Benchmark for Na6CoS4 (P63mc)

### Volume
| source | value | notes |
|---|---|---|
| r2SCAN | 21.16 Å³/atom | calculated |
| lab | 21.49 Å³/atom | diffraction |